Simulation summary

1. orthorhombic BaLiCuO2 (space group Imma), (1,1) superlattice: PBEsol formation energy -1.7 eV/atom
2. monoclinic LiAuP2 (space group Cc): PBEsol formation energy -0.4 eV/atom
3. FeB-type TiB: PBEsol formation energy -0.9 eV/atom [observed: formation enthalpy -160.2 kJ/mol (orthorhombic, 298 K)]
4. TiCo2Si (space group Fm-3m): PBEsol (remark: doubtful) formation energy -0.7 eV/atom [observed: formation enthalpy -245.6 kJ/mol (powder, 298 K, high-temperature direct synthesis calorimetry)]
5. AlB2-type CrB2: r2SCAN (remark: doubtful) formation energy -0.3 eV/atom [observed: formation enthalpy -129.8 kJ/mol (hexagonal)]
6. cubic UCo4Sn (space group F-43m): LDA formation energy -0.2 eV/atom
7. tetragonal HfTiAg2 (space group P4mm), (1,1) superlattice: LDA (remark: doubtful: it includes the strain energy of another functional's geometry) formation energy -0.1 eV/atom
8. orthorhombic NbVFe (space group Pmmn), (2,2) superlattice: LDA formation energy -0.1 eV/atom
9. TaNbAs4 (space group P2/c), 2 + 2 superlattice: r2SCAN formation energy -0.6 eV/atom
10. rhombohedral SrCaO2 (space group R-3m), (1,1) superlattice: AM05 formation energy -2.9 eV/atom
11. cubic Mo6MgCd (space group Pm-3), (1,1) superlattice: HSE06 formation energy 0.3 eV/atom
12. rhombohedral CaPdAlSi (space group R3m): PBEsol formation energy -0.6 eV/atom
13. Mo4IrRhCo2 (space group P4/mmm), 1 + 1 superlattice: PET-OMat-S (machine-learned potential) formation energy -0.1 eV/atom
14. Ba2Co3Rh3Pb4 (space group P6/mmm), 1 + 1 superlattice: HSE06 (remark: doubtful) formation energy -0.2 eV/atom
15. rhombohedral NaTaO3 (space group R3c): WC (remark: doubtful: it includes the strain energy of another functional's geometry) formation energy -2.8 eV/atom [observed: NaTaO3 (orthorhombic perovskite, Pnma): formation enthalpy -1378 kJ/mol (powder, 298 K, oxide melt solution calorimetry with thermochemical cycle)]
16. rhombohedral AuCO3 (space group R-3c): r2SCAN formation energy -0.7 eV/atom
17. tetragonal Cu2AlGaTe4 (space group I-4), (1,1) superlattice: PBEsol formation energy -0.3 eV/atom
18. tetragonal Zr4NiCo (space group I422): MACE-MPA-0 (machine-learned potential) formation energy -0.3 eV/atom
19. ZrCu (space group Cmmm): r2SCAN (remark: doubtful: it includes the strain energy of another functional's geometry) formation energy -0.1 eV/atom
20. tetragonal ZrTiGe (space group P4/nmm): WC (remark: doubtful: it includes the strain energy of another functional's geometry) formation energy -0.8 eV/atom
21. Ni2Ga2Al (space group P-3m1): PBEsol formation energy -0.5 eV/atom
22. Ti2TaVN2 (space group P4mm): LDA (remark: doubtful: it includes the strain energy of another functional's geometry) formation energy -1.4 eV/atom
23. tetragonal CrWNi6 (space group P4/mmm), (1,1) superlattice: PET-OMat-S (machine-learned potential) formation energy 0.1 eV/atom
24. monoclinic In4SbAs2P (space group Pm), (2,2) superlattice: PET-OMat-S (machine-learned potential) formation energy -0.2 eV/atom